compound	space group	case	theory	remark	result	expt.
InGa2AlAs4	P3m1	-	DFT (r2SCAN)	-	mean atomic volume 24 Å³/atom	-
Rb2AgTeH	P4/mmm	-	BLYP	-	mean atomic volume 33 Å³/atom	-
PbTi2O5	Pmmn	at 1.5 GPa	evGW0@PBEsol	-	calculated energy band gap 4.8 eV	-
Lu2FeZnO6	R-3	-	DFT (r2SCAN)	doubtful	E_form -2.6 eV atom⁻¹	-
NbV5	Cmmm	-	DFT (PBEsol)	-	density of states within about 0.2 eV of the Fermi energy 1.638 states/eV per atom; G_Hill 33.90 GPa; E_Hill 96.00 GPa; direction-averaged Drude plasma frequency 6.739 eV; ρ_0λ averaged over transport directions 4.436 10⁻¹⁶ Ω m²; ν (Hill average) 0.416	-
epsilon1-tricopper germanide	-	+1% biaxial strain in the (010) plane	DFT (r2SCAN)	-	lowest optical phonon frequency at Γ (imaginary shown as negative) 99.52 cm-1	-
Al4As3Bi	P-43m	on the lattice of Ga4As3Bi	DFT (PBEsol)	-	lowest optical phonon frequency at Γ (imaginary shown as negative) 63.06 cm-1	-
Co2CrS4	P-42m	-	vdW-DF-cx	doubtful	mean atomic volume 17 Å³/atom	-
LaYRu2Ge2Si4	Amm2	-	SevenNet-l3i5 (machine-learned potential)	-	mean atomic volume 18 Å³/atom	-
Hf2N2Te	Immm	-	MACE-MPA-0+D3(BJ) (machine-learned potential)	-	E_form -1.5 eV atom⁻¹	-
cadmium silicon diphosphide (CdSiP2)	Pna2_1	-	DFT (PBEsol)	-	calculated E_g^dir 1.618 eV	CdSiP2 (chalcopyrite, I-42d): smallest direct gap = 2.65 eV (293 K, thermoreflectance)
K2Zn2PAs	P-6m2	-	DFT (PBEsol)	-	mean atomic volume 25 Å³/atom	-
In4PSb3	P3m1	on the lattice of In4AsSb3	DFT (r2SCAN)	-	mean distance to the closest neighbouring atom 2.749 Å; mean distance between the phosphorus site and the 4 closest atoms 2.689 Å	-
Cd2Hg3Zn3Te8	P3m1	-	DFT (r2SCAN)	-	lowest optical phonon frequency at Γ (imaginary shown as negative) 14.19 cm-1; isotropic average of the lattice thermal conductivity tensor at 300 K 1.149 W/mK; κ_L (⊥ c, 300 K) 1.347 W/mK; direction-averaged lattice contribution to the thermal conductivity at 300 K with every element isotopically pure 1.162 W/mK	-
TaIrAuNi	I-4m2	-	DFT (PBEsol)	-	Debye temperature from elastic constants 341.5 K	-
CuGeSbTe	R3m	-	DFT (PBEsol)	-	C13 35.93 GPa; C33 103.9 GPa; C44 21.40 GPa; ν (Hill average) 0.334; polycrystalline longitudinal elastic wave velocity v_l 3.801 km s⁻¹; transverse sound velocity v_t of the polycrystalline aggregate 1.897 km s⁻¹	-
Zn2PN3	Cmc21	+1% uniaxial strain along [100]	LMBJ	-	calculated energy band gap 3.9 eV	unstrained Zn2PN3 (Cmc21): band gap = 4.2 eV (powder, N K-edge X-ray emission and absorption spectroscopy)
potassium lanthanum sulfide (KLaS2)	R-3m	+3% uniaxial strain along [1-100]	PBEsol+SOC	-	calculated energy band gap 2.5 eV	KLaS2 (R-3m): band gap = 3.82 eV (doped, band edge in photoluminescence excitation)
BeZn3Te4	P-43m	-1.5% biaxial strain in the (001) plane	DFT (PBEsol)	-	static dielectric constant 11	-
GaAlNP	Pmn2_1	-	MACE-MPA-0 (machine-learned potential)	-	E_form -0.5 eV atom⁻¹	-
SbTe	I4/mmm	-	DFT (r2SCAN)	-	density of states within about 0.2 eV of the Fermi energy 0.348 states/eV per atom; Fermi velocity averaged over the Fermi surface 12.37 10⁵ m/s	-
Na3TaSe4	I-42m	at 1.5 GPa	DFT (r2SCAN)	-	lowest optical phonon frequency at Γ (imaginary shown as negative) 20.82 cm-1; average ε_∞ 3.728; directionally averaged long-wavelength refractive index 1.931; refractive index difference n_e − n_o -0.015	-
PtAuAl2	Fm-3m	-	PET-OMAD-S (machine-learned potential)	without LO-TO splitting	highest-frequency Γ mode without LO–TO splitting 264 cm-1	-
Nb5Ga	P2/m	+1.5% uniaxial strain along [100]	optPBE-vdW	-	density of states within about 0.2 eV of the Fermi energy 0.890 states/eV per atom	-